Simulation summary

Q: What does HSE06 give for neutral antisite sulfur on the selenium sublattice in a sheet of ordered GeS0.5Se0.5 (36-atom cell)?
A: The ionization potential is 4.66 eV.

Task: estimate the PBE result for a cubic Ni2AuSn(110) slab in Fm-3m (8.6 Å film).
Answer: vacuum work function 4.83 eV

Task: estimate the HSE06@PBE result for a sheet of SbPO4 in P21/m (2 layers).
Answer: theoretical minimum vertical band gap 5.667 eV

Q: What does HSE06 give for a β-gallium(III) nitride(110) slab (4.8 Å film)?
A: The ionization potential is 6.32 eV.
In experiments on GaN (P63mc), the ionisation energy is 7.5 eV (p-type; sum of electron affinity and band gap).

Task: estimate the revTPSS result for CuBS2 in I-42d.
Answer: theoretical minimum vertical band gap 1.694 eV
In experiments on it, the optical gap is 3.61 eV (at an unstated temperature, by diffuse reflectance, on a powder).

Q: What does SevenNet-0 (machine-learned potential) give for a monoclinic AgCu4Al5(010) slab in Cm (4.1 Å film)?
A: The specific surface energy is 0.94 J m⁻².

Task: estimate the PBEsol result for a (110) film of SnO2 (about 7 Å thick, with Hf for the outermost Sn).
Answer: theoretical minimum vertical band gap 1.653 eV

Q: What does PBE+D3(BJ) give for a two-dimensional crystal of monoclinic BiSb3Se2Te4 in Cm (1 layer)?
A: The cleaving energy is 0.44 J m⁻².

Q: What does r2SCAN give for monoclinic LaLuY2O6 in Cm?
A: The volumetric mass density is 6.934 g/cm³, the ⟨dNN⟩ is 2.258 Å, the cell parameter a is 13.35 Å, the b is 3.646 Å, the lattice constant c is 6.553 Å and the conventional unit-cell parameter β is 118.0 deg.

Task: estimate the SevenNet-0+D3(BJ) (machine-learned potential) result for orthorhombic Ca3GeO in Imma.
Answer: volume 20.5 Å3/atom
Experiment gives Ca3GeO (Pm-3m) a volume of 21.14 Å³/atom (diffraction).

Q: What does r2SCAN+rVV10 give for the (11-20) surface of GaAl2Sb3 in P3m1 (10.9 Å film)?
A: The ionization potential is 4.96 eV.

Task: estimate the PBEsol result for Al substituting for Si (next to 4 Ge) in Si3CGe2 in I-4m2 (6.67% Al).
Answer: density of electronic states g(E) within roughly 0.4 eV on either side of the Fermi level 0.194 states/eV per atom